formula; space group; system; experimental value; theory; remark; result
L12 Pd3Sc; -; -; volume = 15.50 Å³/atom (diffraction); GGA-PBE; -; mean atomic volume 16.1 Å3/atom
SeZn; P6_3mc; at the lattice parameters of ZnS; "unstrained SeZn (F-43m): longitudinal speed of sound = 4.58 km/s, transverse speed of sound = 2.46 km/s, Debye temperature = 271.7 K (calorimetric, extrapolated to 0 K); unstrained SeZn (sphalerite, F-43m): Poisson's ratio = 0.28 (CVD material)"; GGA-PBE; -; "elastic stiffness c33 168.3 GPa; elastic stiffness c44 18.57 GPa; Voigt-Reuss-Hill Poisson ratio ν_VRH 0.404; polycrystalline longitudinal sound velocity 4.829 km s⁻¹; transverse elastic wave velocity in the polycrystal 1.942 km s⁻¹; θ_D^el 240.3 K"
3R-S2W; -; under +1.2% shear between [1-100] and [0001]; -; GFN1-xTB (tight binding); -; "E(ε) − E(0) 0.115 meV/atom; shear stress τ 0.187 GPa"
AuITe2; Pmma; (010) biaxial strain, ε = -1.5%; AuITe2 (Pmma): a = 12.579, b = 4.056, c = 4.741 Å (diffraction, on the paper's own axes); r²SCAN; -; "a 12.79 angstrom; length of lattice vector b 4.125 angstrom; c 4.733 angstrom; calculated density 7.700 g/cc; average nearest-neighbor distance 2.881 angstrom; shortest Au–X distance (X in the first shell) 2.713 angstrom"
W2Mo2S7Se; Cm; -; -; PBE+D3(BJ); -; enthalpy of formation -0.95 eV atom⁻¹
AsNa3; P6_3/mmc; -; -; LDA; -; calculated energy gap 0.20 eV
Al8As7Sb; Pmm2; -; -; GFN1-xTB (tight binding); without LO-TO splitting; highest Γ-point phonon frequency 379 cm⁻¹
GdPt4In; F-43m; +1.5% biaxial strain in the (001) plane; -; PBEsol+U; -; "electronic density of states near the Fermi level (within about 0.2 eV) 0.550 states/eV per atom; spin polarization ratio near the Fermi energy 6.51 %; highest spin magnetic moment among all atomic sites 6.893 Bohr magnetons"